HSEsol gives the MnCoGe(010) surface (space group Pnma, no. 62) (film thickness 3.7 Å) a calculated band gap of 0.0 eV. PBEsol gives CaMg2ZnN (space group P4/mmm, no. 123) a calculated band gap of 0.0 eV. HSE06 gives the ruthenium dioxide(110) surface (space group C2/m, no. 12) (film thickness 9.0 Å) a calculated band gap of 0.0 eV. As measured, bulk RuO2 (P42/mnm) has a band gap of 0 eV (a metal, no gap). HSE06 predicts that the (100) surface of MgAg2SiS4 (space group I-42m) (5.5 Å film) has a calculated band gap of 3.5 eV. HSE06 gives the LaIr2B2C(100) surface (space group I4/mmm, no. 139) (film thickness 7.7 Å) a calculated band gap of 0.0 eV. HSE06 gives the CuGa2AsSe2(110) surface (space group Cmc21, no. 36) (film thickness 11.9 Å) a calculated band gap of 1.4 eV.